DFT results

Calculations on scandium aluminum oxide (ScAl3O6) in P-3m1 (-3% (0001) biaxial strain) with PET-MAD-S 1.6 (machine-learned potential) yield a volume of 9.3 Å³/atom.

Calculations on ScSbSe2Te in R3m with PBE+D3(BJ) yield a volume of 26.1 Å³/atom.

Calculations on ZnHgSSe in P3m1 (-0.5% (11-20) biaxial strain) with vdW-DF-C09 yield a volume of 24.1 Å³/atom.

With PBEsol, we obtain for magnesium nickel sulfide (MgNi4S6) in R-3 (uniaxial strain ε = -1% along [0001]) a volume of 14.2 Å³/atom.

Calculations on yttrium indium nitride (YInN2) in Pm with PBEsol yield a volume of 13.4 Å³/atom.

With revTPSS, we obtain for rutile NbO2 a volume of 12.2 Å³/atom. Experimentally, NbO2 (I41/a) has a volume of 11.72 Å³/atom (diffraction).

With AM05, we obtain for PtAgCuAl in Pmmm a volume of 14.1 Å³/atom.

With PBEsol, we obtain for Ba2Ag2PSb in P-6m2 a volume of 27.8 Å³/atom.

With PBE+U, we obtain for double perovskite ReCoCa2O6 a volume of 11.8 Å³/atom.

With PBE, we obtain for pyrite-type GeO2 (pressurized to 8 GPa) a volume of 8.7 Å³/atom. Experiment gives GeO2 (P42/mnm) at ambient pressure a volume of 9.22 Å³/atom (diffraction).

Calculations on Fe3Mn3HfSiGe5 in P2 (-0.8% (100) biaxial strain) with MACE-MPA-0 (machine-learned potential) yield a volume of 13.6 Å³/atom.

Calculations on Cu3AsSe4 in I-42m (-0.75% (100) biaxial strain) with PBE yield a volume of 22.1 Å³/atom.

With rev-vdW-DF2, we obtain for α-HgS a volume of 24.1 Å³/atom. Experimentally, it has a volume of 23.55 Å³/atom (diffraction).

Calculations on Ni3Al4 in C2/m (+0.5% uniaxial strain along [010]) with LDA yield a volume of 13.5 Å³/atom.

Calculations on Mn4SeTe3 in P4mm (+1% (001) biaxial strain) with rev-vdW-DF2 yield a volume of 25.1 Å³/atom.

Calculations on barium zirconium tin oxide (Ba2ZrSnO6) in P4/mmm (pressurized to 8 GPa) with PET-OMAD-S (machine-learned potential) yield a volume of 13.7 Å³/atom.

With PBEsol, we obtain for potassium nickel oxide (K2NiO2) in I4/mmm a volume of 19.4 Å³/atom. In the lab, it shows a volume of 20.06 Å³/atom (diffraction).

With r2SCAN+D4, we obtain for PbFCl-type BaFCl (pressurized to 1.5 GPa) a volume of 22.5 Å³/atom. Measurements on BaFCl (P4/nmm) at ambient pressure find a volume of 23.25 Å³/atom (diffraction).

With LDA, we obtain for Ge3Si in P-6m2 (uniaxial strain ε = +2% along [0001]) a volume of 22.1 Å³/atom.

Calculations on CdKI2Br in P4/mmm with AM05 yield a volume of 38.6 Å³/atom.

With revPBE, we obtain for dhcp Al (+2% (0001) biaxial strain) a volume of 16.9 Å³/atom. Experiment gives unstrained Al (Fm-3m) a volume of 16.60 Å³/atom (diffraction).

With r²SCAN, we obtain for Zr2HfCN2 in P3m1 a volume of 12.2 Å³/atom.

Calculations on Ag3CuNi2Sn2 intermetallic in P-4m2 (uniaxial strain ε = +1.6% along [100]) with PBE yield a volume of 16.3 Å³/atom.

Calculations on Ti3Al intermetallic in P6_3/mmc with PET-OMAD-S (machine-learned potential) yield a volume of 16.1 Å³/atom. Experiment gives it a volume of 16.72 Å³/atom (300 K, diffraction).

Calculations on barium ruthenium tin oxide (Ba2RuSnO6) in P4/mmm with PBEsol yield a volume of 13.4 Å³/atom.

With RPBE, we obtain for Ni2GeSi in Pmc2_1 a volume of 13.3 Å³/atom.

Calculations on CuPt-ordered AlGaAs2 in R3m (uniaxial strain ε = +3% along [0001]) with PBE yield a volume of 24.2 Å³/atom.

Calculations on Ta3SbSe10 in P4mm with PBE yield a volume of 44.7 Å³/atom.

With SevenNet-l3i5 (machine-learned potential), we obtain for MnGeO3 ilmenite (pressurized to 20 GPa) a volume of 9.9 Å³/atom. Experimentally, MnGeO3 (Pbca) at ambient pressure has a volume of 12.07 Å³/atom (diffraction).

Calculations on indium gallium aluminum oxide (InGa2AlO6) in Cm (uniaxial strain ε = -2% along [001]) with MACE-MPA-0 (machine-learned potential) yield a volume of 11.4 Å³/atom.

Calculations on cubic perovskite SnPbO3 in Pm-3m with PBEsol yield a volume of 13.4 Å³/atom. In the lab, SnPbO3 (Fd-3m) shows a volume of 15.39 Å³/atom (diffraction).

Calculations on Ag3BO3 in R32 with LDA yield a volume of 12.4 Å³/atom. Experiment gives it a volume of 13.59 Å³/atom (diffraction).